First-principles data

## monoclinic AlAs$_2$In$_2$P (Cm, no. 8)
PBE+D3(BJ) results
remark: doubtful: the result may owe much to the strain of another method's geometry
electron effective mass: 0.07 mₑ

## orthorhombic C$_3$Si$_5$ (Amm2, no. 38)
PBEsol results
density: 2.950 g/cm3
mean nearest-neighbour (NN) spacing: 1.955 Å
unit cell dimension a: 3.179 Å
unit-cell parameter b: 6.638 Å
lattice constant c: 9.417 Å
C–neighbour distance averaged over the 4 closest atoms: 1.951 Å

## tetragonal O$_2$PbZn (P4mm, no. 99), two-dimensional crystal, 2 layers
r2SCAN+rVV10 results
remark: doubtful
conduction band minimum below the vacuum level: 2.87 eV

## trigonal ordered Ge$_{0.25}$Si$_{0.75}$ (P3m1, no. 156), As atom occupying a Si lattice site (site 8 of 9), 1 in 36
PBE results
unit cell dimension a: 3.929 Å
lattice constant c: 19.13 Å
average distance from the dopant site to its 4 nearest neighbors: 2.468 Å
atomic volume change ΔΩ/Ω$_0$: 0.161 %

## NiW (P4/mmm), (110) surface, 9.4 Å film
r²SCAN results
calculated VBM–CBM gap: 0.00 eV

## hexagonal perovskite Cl$_3$NiRb, neutral Rb vacancy, 30-atom cell
r²SCAN results
calculated largest energy gap near the Fermi level: 2.027 eV
calculated HOMO-LUMO gap: 0.000 eV

## Pd3In (Pm-3m), (111) surface, 9.1 Å film
PET-MAD-S 1.6 (machine-learned potential) results
γ$_{surf}$: 1.29 J m⁻²

## trigonal BeCdHgSe$_3$(11$\bar{2}$0) slab (P3m1, no. 156), 6.1 Å film
LDA results
remark: doubtful: it includes the strain energy of another functional's geometry
γ$_{surf}$: 0.45 J m⁻²

## CoNiBr4 (C2/m), sheet, 1 layer
rev-vdW-DF2 results
formation enthalpy: -0.49 eV atom⁻¹

## trigonal ordered Ga$_{0.5}$Al$_{0.5}$N(11$\bar{2}$0) slab (P3m1, no. 156), 9.4 Å film
HSE06@PBE results
calculated E$_g$^dir: 3.621 eV

## cubic Cd$_2$F$_3$H (Pn$\bar{3}$m, no. 224)
r²SCAN results
formation enthalpy: -1.75 eV atom⁻¹

## W4Ge3Si5 (Amm2), Sn substituting for Ge (site 2 of 3), 1 in 6
LDA results
remark: doubtful: it includes the strain energy of another functional's geometry
substitution energy E$_{sub}$: 1.13 eV

## Pt2Si (I4/mmm), (101) surface, 16.4 Å film
rev-vdW-DF2 results
work function φ: 5.21 eV
measured: Pt2Si (I4/mmm): work function 5.6 eV (approximate mid-value of reported values)

## tetragonal AgCuIn$_4$(100) slab (I422, no. 97), 6.8 Å film
PBE+D3(BJ) results
remark: doubtful: it includes the strain energy of another functional's geometry
γ$_{surf}$: 0.80 J m⁻²

## tetragonal N$_3$Ti$_2$Zr (I4/mmm, no. 139)
PBE results
V/N: 10.6 Å^3/atom

## beta-Cl$_3$CrCs(010) slab, 14.2 Å film
PBE results
remark: not the ground state
magnetization M: 0.80 μ_B/atom

## monoclinic AgF$_3$LiN$_3$Nb$_2$ (C2, no. 5)
PBE results
V/N: 13.4 Å^3/atom

## tetragonal Mg$_2$P$_2$Pb (P$\bar{4}$m2, no. 115)
r²SCAN results
D(E) averaged from about 0.4 eV below to about 0.4 eV above E$_F$: 0.323 states/eV per atom

## In6P4SbAs (C2)
PBEsol results
remark: doubtful: it includes the strain energy of another functional's geometry
formation enthalpy: -0.16 eV atom⁻¹

## CdMg3ZnO5 (Cm)
PBE+D4 results
remark: doubtful: it includes the strain energy of another functional's geometry
excess enthalpy over a mechanical mixture of Cm CdZn$_4$O$_5$ and Cm CdMg$_4$O$_5$: -14.35 meV/atom

## trigonal AlGa$_5$N$_6$(10$\bar{1}$0) slab (P31m, no. 157), 14.4 Å film
PBE results
ionization energy: 5.90 eV

## tetragonal Mn$_2$Sb (P4/nmm, no. 129)
PBEsol results
remark: not the ground state
magnetization M: 1.57 μ_B/atom
measured: net moment 0.58 μB/atom (roughly, on a bulk sample)

## Ga2SeS, neutral S-on-Se antisite in a sheet, 48-atom cell
AM05 results
conduction band minimum below the vacuum level: 3.53 eV

## tetragonal Al$_2$CuNi(110) slab (P4/mmm, no. 123), 4.1 Å film
PBEsol results
D(E) averaged from about 0.2 eV below to about 0.2 eV above E$_F$: 0.351 states/eV per atom